Computed values

Compound, Symmetry, System, Theory, Remark, Result, lab value
Ga3 La1 Li1, "I-4m2, #119", -, PBEsol, -, DOS near EF (about ±0.2 eV) 0.300 states/eV per atom, -
zinc telluride, -, under biaxial strain of +0.5% in the (110) plane, PBEsol, doubtful, εs 12, unstrained ZnTe (F-43m): static permittivity 10.1 (300 K)
B3PAsSb, P3m1, -, PET-OMAD-S (machine-learned potential), -, min. optical phonon freq. at Γ (imag. as negative) 96.10 cm⁻¹, -
titanium dioxide, "P42/nmc, #137", -, rigid-ion Morse (force field), doubtful: it relaxed to a cell whose proportions differ from the given one's by over 8%, volume per atom 12 Å3/atom, TiO2 (P42/mnm): volume 10.41 Å³/atom (diffraction)
C1 Li4 O6 V1, "C2, #5", -, r2SCAN+rVV10, -, formation enthalpy -2.2 eV per atom, -
Co1 Si1 Ti1, "Pnma, #62", -, PBE, -, magnetic moment per atom 0.0 μB/atom, -
Au3 In5 Sb1 Sn3, "Amm2, #38", under biaxial strain of -1.5% in the (001) plane, MACE-MPA-0 (machine-learned potential), -, volume per atom 27 Å3/atom, -
Ge11 Mg1 V4, "P4mm, #99", -, PBE, -, magnetic moment per atom 0.0 μB/atom, -
Hg6Si2O7, C2/m, -, PBE+D3(BJ), -, volume per atom 17 Å3/atom, volume 16.74 Å³/atom (diffraction)
Nb1 S3 Se5 W3, "Pm, #6", -, LDA, doubtful: it includes the strain energy of another functional's geometry, formation enthalpy -0.8 eV per atom, -
Co1 Ni6 Pt1, "Fm-3m, #225", -, PET-OMat-S (machine-learned potential), -, min. optical phonon freq. at Γ (imag. as negative) 107.8 cm⁻¹, -
ordered Cd0.5Zn0.5Te, "P3m1, #156", under biaxial strain of -0.75% in the (0001) plane, mBJ, -, theoretical band gap 1.8 eV, -
Pt1 S4 Sn1, -, "two-dimensional (2D) nanosheet, uniaxial ε = +3% along the shortest lattice translation", LDA, -, theoretical band gap 1.2 eV, -
Hf2 N2 S1, "P-3m1, #164", -, PBEsol, -, formation enthalpy -1.9 eV per atom, -
zinc-blende CdSe, F-43m, -, r2SCAN, -, volume per atom 29 Å3/atom, CdSe (P63mc): volume 28.05 Å³/atom (diffraction)
Hf1 Pt1 Se6 Ti1, "P3m1, #156", -, LDA, -, DOS near EF (about ±0.2 eV) 0.251 states/eV per atom, -
Mo1 S3 Se1 Ta1, "P3m1, #156", -, r2SCAN+D3(BJ), -, formation enthalpy -1.1 eV per atom, -
Cu2 K1 Se4 V1, "Ama2, #40", under biaxial strain of -2% in the (100) plane, PBEsol, -, directional harmonic mean hole mass ⟨1/mh*⟩⁻¹ 0.916 m_0, -
zinc-blende InP, F-43m, -1% uniaxial strain along [110], GFN1-xTB (tight binding), without LO-TO splitting, top zone-centre optical mode 335 cm⁻¹, "unstrained InP (zinc blende (B3), F-43m): highest zone-centre phonon 306.9 cm⁻¹ (confocal micro-Raman)"
Zn2Al2O5, P63/mmc, -2% biaxial strain in the (10-10) plane, SevenNet-l3i5 (machine-learned potential), -, volume per atom 10 Å3/atom, -
TiTa2NbO8, Immm, +2% uniaxial strain along [100], PET-OMat-S (machine-learned potential), -, volume per atom 12 Å3/atom, -
copper(II) fluoride, "Pbca, #61", "ε_[100] = +1%, uniaxial", LDA+U, -, maximum site-projected spin moment 0.775 Bohr magnetons; strain-induced change in total energy 0.286 meV per atom; σ_uniaxial (tensile > 0) 0.950 GPa, "unstrained CuF2 (monoclinic distorted rutile, P21/c): ordered moment 0.75 μB (for Cu, neutron powder diffraction)"
Li4AgInSn2, R-3m, +0.75% uniaxial strain along [11-20], PBE, -, lattice parameter along the a axis 4.718 Å; cell parameter along the c axis 23.15 Å; mass density 5.417 g/cm^3; average nearest-neighbor distance 2.830 Å; minimum first-shell distance around Ag 2.833 Å; longest Ag bond length in the first coordination shell 2.885 Å, -
zirconia, "P42/nmc, #137", under biaxial strain of +1.5% in the (110) plane, PET-OMAD-S (machine-learned potential), -, volume per atom 11 Å3/atom, unstrained ZrO2 (P42/nmc): volume 11.16 Å³/atom (diffraction)